First-principles data

Calculations on monoclinic GaIn$_{2}$As$_{3}$ (Cm) with DFT (r2SCAN) yield a cell parameter a of 7.305 Å, a b of 12.64 Å and a unit cell dimension c of 4.209 Å. Calculations on a $\mathrm{Nb_{Ti}}$ center (6-fold site) in monoclinic HfTiO$_{4}$ (hafnium titanate) (Cm) (16.7% Nb doping) with DFT (PBEsol) yield a cell parameter a of 12.72 Å, a b of 3.891 Å, a unit cell dimension c of 6.739 Å, a mean dopant-site bond length (CN = 6) of 2.021 Å and a relative variation of the volume per atom of 1.176 %. With DFT (PBEsol), we obtain for monoclinic CoMo$_{2}$S$_{4}$ (C2/m) a cell parameter a of 12.15 Å, a b of 3.159 Å, a unit cell dimension c of 5.847 Å, a density of 6.175 g/cm³, a mean nearest-neighbor separation of 2.300 Å and a conventional-cell β of 114.7 °. Measurements on it find a = 13.091, b = 3.277, c = 5.897 Å (diffraction, on the paper's own axes). Calculations on monoclinic Al$_{2}$Ga$_{2}$SiO$_{8}$ (Cm) with DFT (r2SCAN) yield a cell parameter a of 12.06 Å, a b of 2.901 Å, a unit cell dimension c of 9.187 Å and a conventional-cell β of 125.9 °.